Benchmark for MoB (I41/amd)

Lattice constant c: calculated: DFT-LDA 16.82 Å; r²SCAN 16.97 Å; GGA-PBE 17 Å; GGA-PBEsol 16.9 Å | lab: 16.95 Å (tetragonal); 16.97 Å (α, MoB type); 17 Å (Bg)
Young's modulus: calculated: PET-OMAD-S (machine-learned potential) 435.9 GPa; GGA-PBEsol 534.9 GPa; r²SCAN 533 GPa; PET-OMat-S (machine-learned potential) 419.5 GPa; GGA-PBE 501 GPa | lab: 345 GPa (α, 298 K)
Formation energy: calculated: PET-OMAD-S (machine-learned potential) -0.557 eV/atom; revTPSS -0.589 eV/atom; r2SCAN+rVV10 -0.539 eV/atom; SevenNet-l3i5 (machine-learned potential) -0.53 eV/atom; DFT-LDA -0.566 eV/atom; PET-OMat-S (machine-learned potential) -0.496 eV/atom; SevenNet-0 (machine-learned potential) -0.597 eV/atom; MACE-MPA-0 (machine-learned potential) -0.517 eV/atom; GGA-PBEsol -0.569 eV/atom; r²SCAN -0.525 eV/atom; GGA-PBE -0.514 eV/atom; the RPA on formation and cohesion (on PBEsol's orbitals) -0.52 eV/atom; PET-MAD-S 1.6 (machine-learned potential) -0.529 eV/atom; optPBE-vdW -0.459 eV/atom | lab: -104 kJ/mol, or -0.538 eV per atom (formation enthalpy, at 298 K)